compound, symmetry, case, method, remark, result, experimental value
Ni3Sn-type Mg0.75Cd0.25, -, -, HSE06 hybrid DFT, -, ΔE_f -0.07 eV/atom, formation enthalpy -22.6 kJ/mol for Mg3Cd (DO19)
columbite-type magnesium niobate, -, -, DFT (PBE), -, ΔE_f -2.73 eV/atom, "formation enthalpy -2576 kJ/mol (powder, DSC heat of reaction of MgO with Nb2O5)"
BaIrO3, Pm-3m, -, HSE06 hybrid DFT, -, local spin moment on Ir 0.46 μ_B, -
chalcopyrite copper gallium telluride, No. 122, -, PBE+D3, -, a-axis length 6.005 Å; unit-cell parameter c 11.982 Å, "a = 6.013, c = 11.93 Å (chalcopyrite, 298 K)"
η-TiNi3, P63/mmc, -, r2SCAN0, -, G_iso 114 GPa; aggregate Young's modulus 295 GPa; Poisson coefficient ν in the isotropic approximation 0.287; elastic stiffness coefficient c11 398 GPa; elastic stiffness coefficient c12 158 GPa; elastic stiffness coefficient c13 138 GPa, -
wolframite-type magnesium tungstate, -, -, vdW-DF3-opt2, -, cell volume per atom 11.0 Å^3/atom, volume 10.98 Å³/atom (diffraction)
orthorhombic perovskite samarium scandate, -, -, DFT-LDA, "of the electrons alone, at long wavelengths", refractive index n 2.21; birefringence δ 0.0631, "SmScO3 (Pnma): refractive index 2.07 (film, ellipsometry at 400 nm)"
Ruddlesden-Popper strontium orthotitanate, No. 139, -, revPBE, without LO-TO splitting, highest optical phonon frequency at Γ 525 1/cm, "highest zone-centre phonon 578 cm⁻¹ (powder, Raman)"
strontiofluorite (strontium fluoride), -, -, revTPSS, -, TO phonon frequency at Γ 208 1/cm, "zone-centre TO phonon 219 cm⁻¹ (fluorite, F1u mode, infrared)"
BaNd2Ti3O10, No. 11, -, HSEsol, it relaxed far from the starting structure, ΔE_f -3.48 eV/atom, -
CsCdAuS2, No. 67, -, r2SCAN-L, -, a-axis length 6.685 Å; lattice constant b 14.111 Å; unit-cell parameter c 6.108 Å, "a = 6.583, b = 14.055, c = 6.037 Å (diffraction, on the paper's own axes)"
Ba2B10O17, No. 2, structure from r2SCAN relaxation, TASK, -, computed band gap 8.05 eV, -
chalcopyrite silver gallium telluride, -, -, r2SCAN+rVV10, -, a-axis length 6.327 Å; unit-cell parameter c 12.050 Å, "a = 6.288, c = 11.94 Å"
ZrO2, P42/nmc, -, r2SCAN meta-GGA, "of the electrons alone, at long wavelengths", birefringence δ 0.130, "ZrO2 (baddeleyite, P21/c): size of the birefringence 0.07 (single crystal, at 589 nm)"
Ba4Ga4SnSe12, No. 114, geometry: r2SCAN-rVV10, HSE06 hybrid DFT, -, computed band gap 2.43 eV, band gap 2.16 eV (tetragonal)
rock-salt rubidium chloride, No. 225, -, revPBE+D3, -, cell volume per atom 37.0 Å^3/atom, volume 35.63 Å³/atom (diffraction)
beta-iron monoboride, No. 62, -, revPBE, -, G_iso 139 GPa; aggregate Young's modulus 356 GPa; Poisson coefficient ν in the isotropic approximation 0.282; elastic stiffness coefficient c11 362 GPa; elastic stiffness coefficient c12 230 GPa; elastic stiffness coefficient c13 173 GPa, "Young's modulus 343.23 GPa (293 K), Poisson's ratio 0.15"
dibismuth trimolybdenum dodecaoxide, No. 14, -, HSE06 hybrid DFT, -, static dielectric constant ε_0 21.2, "static permittivity 19 (ceramic, at microwave frequency)"
CoP3, Im-3, -, r2SCAN-L, -, a-axis length 7.729 Å, "a = 7.707 Å (skutterudite, 298 K)"
zinc-blende HgSe, F-43m, -, vdW-DF3-opt2, without LO-TO splitting, highest optical phonon frequency at Γ 119 1/cm, highest zone-centre phonon 132 cm⁻¹ (far-infrared reflectivity)
rock-salt hafnium nitride, No. 225, -, AM05, -, longitudinal sound speed c_l 6.06 km/s; transverse elastic wave velocity 3.45 km/s; T_Debye 500 K, "Debye temperature 421 K (B1, calorimetric, computed per mole of metal atoms, not per mole of all atoms, low-temperature specific heat)"
CdCl2-type cobalt(II) chloride, -, -, HSEsol, in its own antiferromagnetic order, magnetic moment 0.00 μB/atom, -
A15 Nb3Pb, -, -, B3LYP, -, ΔE_f 0.07 eV/atom, formation enthalpy -41.6 kJ/mol (high-temperature direct synthesis calorimetry)
NaAsSe2, Pbca, -, r2SCAN meta-GGA, -, ΔE_f -0.66 eV/atom, -
wurtzite aluminum nitride, -, -, optB86b-vdW, without LO-TO splitting, highest optical phonon frequency at Γ 715 1/cm, "AlN (F-43m): highest zone-centre phonon 646 cm⁻¹ (film, infrared spectroscopic ellipsometry)"
gupeiite (triiron silicide), -, -, OFR2, -, cell volume per atom 10.6 Å^3/atom, volume 11.34 Å³/atom (diffraction)
dicobalt boride, No. 140, -, revTPSS, -, local spin moment on Co 1.14 μ_B, "ordered moment 0.764 μB (for Co, saturation magnetization)"
orthorhombic yttrium fluoride, No. 62, -, HSE06 hybrid DFT, -, ΔE_f -4.33 eV/atom, formation enthalpy -1718.8 kJ/mol (298 K)
tetragonal CsAuCl3 perovskite, I4/mmm, -, DFT (PBE), -, ΔE_f -1.10 eV/atom, -
barium zinc fluoride, No. 36, -, vdW-DF2, -, computed band gap 4.46 eV, -
iron aluminate spinel, -, -, vdW-DF3-opt2, -, local spin moment on Fe 3.13 μ_B, -
Gd2O3, Ia-3, on the r2SCAN structure, PBE0, -, computed band gap 5.87 eV, band gap 5.3 eV (bixbyite)